Formula & Space group & Case & measured & Theory & Remark & Result \\
\hline
Al$_{2}$La$_{2}$SrGe$_{4}$ & P1 & chemically ordered, Cm & - & DFT-PBEsol & - & electronic density of states near the Fermi level (within about 0.4 eV) 0.450 states/eV per atom \\
CoNbTa$_{2}$Zr$_{2}$ & C2/m & -1% axial strain in the [001] direction & - & DFT-PBEsol & - & electronic density of states near the Fermi level (within about 0.2 eV) 0.798 states/eV per atom; total energy per atom referenced to zero strain 1.007 meV atom⁻¹; σ (uniaxial, tension positive) -1.684 GPa \\
FeB & P-6m2 & -0.75% uniaxial strain along [1-100] & unstrained FeB (Pnma): volume 8.23 Å³/atom (300 K, diffraction) & r²SCAN+rVV10 & - & average volume per atom 7.9 Å^3/atom \\
Sr$_{3}$SiN$_{3}$ & R-3 & - & - & PBEsol+D3(BJ) & doubtful: it includes the strain energy of another functional's geometry & formation energy per atom -1.34 eV/atom \\
Ru$_{3}$CuNi$_{2}$Pt$_{2}$ & I4mm & - & - & SevenNet-0 (machine-learned potential) & - & formation energy per atom 0.14 eV/atom \\
NaRhS2 & R3m & - & - & PET-OMAD-S (machine-learned potential) & - & average volume per atom 17.6 Å^3/atom \\
ordered In$_{0.5}$Al$_{0.5}$Te & Cm & - & - & DFT-HSE06 & - & average Te-site bond length (2 nearest neighbors) 2.630 Å \\
GaIn$_{3}$NAs$_{3}$ & R3m & at 8 GPa & - & GFN1-xTB (tight binding) & - & average volume per atom 21.1 Å^3/atom \\